Computed values

Calculations on ZrRu<sub>3</sub>Ge<sub>2</sub>Si<sub>2</sub> [Pm, monoclinic] with SG4 yield a volume per atom of 15 Å³/atom. With LDA, we obtain for NpMn<sub>2</sub> [Fd-3m, cubic] (remark: doubtful) a volume per atom of 13 Å³/atom. Calculations on Ba<sub>2</sub>IrO<sub>6</sub> [Fm-3m, cubic] (+1.5% (110) biaxial strain) with PET-OMat-S (machine-learned potential) yield a volume per atom of 16 Å³/atom. Calculations on PdSn<sub>4</sub> [Ccce, orthorhombic] with PET-OMAD-S (machine-learned potential) yield a volume per atom of 23 Å³/atom. As measured, it has a volume of 23.55 Å³/atom (diffraction). Calculations on ordered Sn<sub>1.5</sub>SiGe<sub>0.5</sub>N<sub>4</sub> [Cm, monoclinic] (external pressure of 10 GPa) with LDA yield a volume per atom of 10 Å³/atom. With r2SCAN, we obtain for Zr3Ti3C2N4 [Pmm2] (+2.4% uniaxial strain along [010]) a volume per atom of 11 Å³/atom. With r2SCAN, we obtain for B1 TaC ([110] axis strained uniaxially by +0.8%) a volume per atom of 11 Å³/atom. In the lab, unstrained TaC (Fm-3m) shows a volume of 11.04 Å³/atom (diffraction). With PET-OMat-S (machine-learned potential), we obtain for YS [F-43m, cubic] a volume per atom of 29 Å³/atom. As measured, YS (Fm-3m) has a volume of 20.65 Å³/atom (diffraction). Calculations on YScAlIn<sub>3</sub>Te<sub>6</sub> [C2, monoclinic] (C2 ordering, 53% unlike pairs) with PBEsol yield a volume per atom of 29 Å³/atom. Calculations on RbZrBr<sub>3</sub> [P6<sub>3</sub>/mmc, hexagonal] with LDA yield a volume per atom of 29 Å³/atom. Calculations on Cl [Cmce, orthorhombic] with r2SCAN+D3(BJ) yield a volume per atom of 26 Å³/atom. Experiment gives Cl (Cmce) a volume of 28.86 Å³/atom (113 K, diffraction). Calculations on Hf<sub>2</sub>VW<sub>3</sub> [P4/mmm, tetragonal] with r2SCAN yield a volume per atom of 17 Å³/atom.